## diamond cubic silicon
DFT (PBEsol) results
isotropic modulus of rigidity: 61.4 GPa
E (polycrystalline average): 151 GPa
isotropic Poisson ratio ν: 0.231
c$_{11}$: 156 GPa
c$_{12}$: 62.4 GPa
c$_{13}$: 62.4 GPa
experimental value: shear modulus 66.7 GPa (298 K, Voigt-Reuss-Hill average), Young's modulus 160 GPa (298 K), Poisson's ratio 0.23 (substrate, approximate), C11 166 GPa (single crystal, 300 K), C12 65.2 GPa (single crystal, 300 K), C13 63.9 GPa (single crystal, literature standard; sample axes, axes 1 and 2 not cube axes)

## rock-salt BaO (Fm-3m)
rev-vdW-DF2 results
isotropic modulus of rigidity: 37.8 GPa
E (polycrystalline average): 97.0 GPa
isotropic Poisson ratio ν: 0.283
c$_{11}$: 133 GPa
c$_{12}$: 45.6 GPa
c$_{13}$: 45.6 GPa
experimental value: shear modulus 35.4 GPa, Poisson's ratio 0.287 (rock salt, 296 K, adiabatic, Hill average of single-crystal constants, ultrasonic pulse), C11 125.7 GPa (single crystal, 293 K, ultrasonic), C12 48.1 GPa (single crystal, 293 K, ultrasonic)

## sillenite-type Bi$_{12}$GeO$_{20}$
optB88-vdW results
isotropic modulus of rigidity: 32.9 GPa
E (polycrystalline average): 83.4 GPa
isotropic Poisson ratio ν: 0.267
c$_{11}$: 122 GPa
c$_{12}$: 28.4 GPa
c$_{13}$: 28.4 GPa
experimental value: shear modulus 32 GPa, Young's modulus 82 GPa, Poisson's ratio 0.216 (cubic, single crystal, 295 K, Hill average of single-crystal constants, adiabatic, resonance), C11 128 GPa (single crystal, constant electric field), C12 30.5 GPa (point group 23, single crystal)

## perovskite YTiO3 (Pnma)
r2SCAN+rVV10 results
isotropic modulus of rigidity: 85.6 GPa
E (polycrystalline average): 225 GPa
isotropic Poisson ratio ν: 0.312
c$_{11}$: 326 GPa
c$_{12}$: 155 GPa
c$_{13}$: 168 GPa

## α-titanium
revTPSS results
isotropic modulus of rigidity: 52.3 GPa
E (polycrystalline average): 137 GPa
isotropic Poisson ratio ν: 0.311
c$_{11}$: 193 GPa
c$_{12}$: 88.0 GPa
c$_{13}$: 80.2 GPa
experimental value: shear modulus 44.8 GPa (99.0% Ti), Young's modulus 116 GPa (α, hcp, annealed), Poisson's ratio 0.34 (>99% pure), C11 162 GPa (hcp, single crystal), C12 92 GPa (hcp), C13 69 GPa (hcp alpha, single crystal, ultrasonic)

## NaOsO$_3$ (Pnma, No. 62)
r2SCAN+D4 results
isotropic modulus of rigidity: 99.8 GPa
E (polycrystalline average): 250 GPa
isotropic Poisson ratio ν: 0.254
c$_{11}$: 303 GPa
c$_{12}$: 75.5 GPa
c$_{13}$: 153 GPa

## cubic perovskite barium titanium oxide
BLYP results
isotropic modulus of rigidity: 98.9 GPa
E (polycrystalline average): 244 GPa
isotropic Poisson ratio ν: 0.233
c$_{11}$: 257 GPa
c$_{12}$: 99.6 GPa
c$_{13}$: 99.6 GPa
experimental value: Young's modulus 120 GPa (cubic, ceramic, above Tc), C11 214 GPa (cubic), C12 140 GPa (cubic); BaTiO3 (P4mm): Poisson's ratio 0.31 (polycrystal); BaTiO3 (tetragonal, P4mm): shear modulus 67 GPa (polycrystal, 293 K, isotropic average from single-crystal data)

## LiAlSi2O6 (C2/c)
DFT (r2SCAN) results
isotropic modulus of rigidity: 86.8 GPa
E (polycrystalline average): 218 GPa
isotropic Poisson ratio ν: 0.253
c$_{12}$: 95.3 GPa
c$_{13}$: 103 GPa
c$_{33}$: 290 GPa
experimental value: shear modulus 72 GPa (spodumene, single crystal, 298 K, isotropic aggregate value), Poisson's ratio 0.26 (spodumene, isotropic Voigt-Reuss-Hill average from single-crystal elastic constants); LiAlSi2O6 (keatite type, P41212): Young's modulus 118 GPa (ceramic)

## iron(II) aluminate (FeAl$_2$O$_4$) (Fd-3m, No. 227)
rev-vdW-DF2 results
isotropic modulus of rigidity: 71.2 GPa
E (polycrystalline average): 190 GPa
isotropic Poisson ratio ν: 0.335
c$_{11}$: 244 GPa
c$_{12}$: 166 GPa
c$_{13}$: 166 GPa
experimental value: shear modulus 84.5 GPa (single crystal, MHz ultrasonics), Poisson's ratio 0.324 (spinel, 298 K, Hill average from single-crystal constants, ultrasonic pulse), C11 266 GPa (single crystal, MHz ultrasonics), C12 182.5 GPa (single crystal, MHz ultrasonics)

## rock-salt europium(II) oxide
r2SCAN0 results
isotropic modulus of rigidity: 63.7 GPa
E (polycrystalline average): 158 GPa
isotropic Poisson ratio ν: 0.238
c$_{11}$: 204 GPa
c$_{12}$: 48.8 GPa
c$_{13}$: 48.8 GPa
experimental value: C11 190 GPa (ultrasonic velocity), C12 42.5 GPa (78 K)

## hcp dysprosium
r2SCAN+D3 results
isotropic modulus of rigidity: 30.0 GPa
E (polycrystalline average): 72.9 GPa
isotropic Poisson ratio ν: 0.215
c$_{11}$: 86.1 GPa
c$_{12}$: 29.0 GPa
c$_{13}$: 16.4 GPa
experimental value: shear modulus 24.7 GPa (α, hcp, 300 K), Young's modulus 61.4 GPa (hcp, 298 K), Poisson's ratio 0.243 (hcp), C11 74.66 GPa (hexagonal, single crystal, 298 K), C12 25.5 GPa (single crystal), C13 22.33 GPa (hexagonal, single crystal, 298 K)

## titanite-type CaSi$_2$O$_5$
optB86b-vdW results
isotropic modulus of rigidity: 60.7 GPa
E (polycrystalline average): 163 GPa
isotropic Poisson ratio ν: 0.340
c$_{11}$: 260 GPa
c$_{12}$: 86.5 GPa
c$_{13}$: 90.3 GPa

## zinc aluminate spinel
DFT (LDA) results
isotropic modulus of rigidity: 111 GPa
E (polycrystalline average): 284 GPa
isotropic Poisson ratio ν: 0.283
c$_{11}$: 314 GPa
c$_{12}$: 170 GPa
c$_{13}$: 170 GPa
experimental value: shear modulus 95.1 GPa (gahnite, Voigt-Reuss-Hill average, Brillouin scattering), Young's modulus 242 GPa (spinel, ceramic, fully dense), C11 295 GPa (spinel, single crystal, 298 K, Brillouin scattering), C12 163 GPa (spinel, single crystal, 298 K, Brillouin scattering)

## Ca3Ga3TaSi2O14 (P321)
HSE06+D3 results
isotropic modulus of rigidity: 42.7 GPa
E (polycrystalline average): 114 GPa
isotropic Poisson ratio ν: 0.336
c$_{11}$: 164 GPa
c$_{12}$: 80.1 GPa
c$_{13}$: 83.2 GPa
experimental value: C11 156.3 GPa (impedance and pulse-echo), C12 75.2 GPa (impedance and pulse-echo), C13 77.6 GPa (296 K, at constant electric field)

## alpha-tungsten carbide
revPBE results
isotropic modulus of rigidity: 276 GPa
E (polycrystalline average): 666 GPa
isotropic Poisson ratio ν: 0.206
c$_{11}$: 686 GPa
c$_{12}$: 224 GPa
c$_{13}$: 166 GPa
experimental value: shear modulus 270 GPa (298 K), Young's modulus 720 GPa (hexagonal), Poisson's ratio 0.22 (298 K), C11 720 GPa (single crystal, ultrasonic pulse-echo), C12 254 GPa (single crystal, ultrasonic pulse-echo), C13 267 GPa (single crystal)

## MnP-type chromium arsenide
HSEsol results
isotropic modulus of rigidity: 69.7 GPa
E (polycrystalline average): 172 GPa
isotropic Poisson ratio ν: 0.237
c$_{11}$: 190 GPa
c$_{12}$: 80.5 GPa
c$_{13}$: 73.9 GPa